Simulation summary

silicon disulfide (Pnnm, no. 58); PET-OMat-S (machine-learned potential); volume 17.6 A^3/atom; vs experiment: SiS2 (I-42d): volume = 21.34 Å³/atom (diffraction)
Mo2 Rh3 Ru1 Si2 (I4mm, no. 107), ε_[110] = -0.8%, uniaxial; v2-sregTM; near-Fermi-level density of states (DOS, window half-width ≈ 0.2 eV) 0.468 states/eV per atom
Be3 Se1 Te4 Zn2 (R3m, no. 160); PET-OMAD-S (machine-learned potential); incompressibility 57 GPa
C3 Nb3 Ti1 (R3m, no. 160); hybrid DFT (HSE06); volume 12.1 A^3/atom
Ag1 Hf2 Ti1 (P4/mmm, no. 123); HISS; calculated bandgap 0.00 eV
Cs1 Lu1 Te2 (R-3m, no. 166); PET-OMAD-S+D3(BJ) (machine-learned potential); volume 34.8 A^3/atom
F2 O6 P2 Ti1 (P-3m1, no. 164), -0.75% equibiaxial strain in (0001); HSE06+D3 (remark: without LO-TO splitting); ω_max(Γ) 1201 cm-1
Mg2 Pd1 Pt1 (P4/mmm, no. 123); DFT (PBEsol); incompressibility 121 GPa
Co1 Ni4 Ru3 (P4/mmm, no. 123); DFT (PBEsol); incompressibility 269 GPa
Ag1 Pd1 Y2 (P4/mmm, no. 123), -1% equibiaxial strain in (110); optPBE-vdW; volume 22.7 A^3/atom
Al1 Ca1 Cl5 F1 In1 (P1, no. 1); DFT (r2SCAN); volumetric mass density 2.673 g/cm^3; mean NN distance 2.286 Å; unit-cell parameter a 6.349 Å; lattice parameter b 6.351 Å; lattice parameter c 6.532 Å; mean nearest-neighbour (NN) separation for fluorine 1.767 Å
Si1 Zn2 (Immm, no. 71); DFT (r2SCAN) (remark: doubtful: two programs disagree under PBEsol); mean carrier speed at the Fermi energy 13.23 10⁵ m/s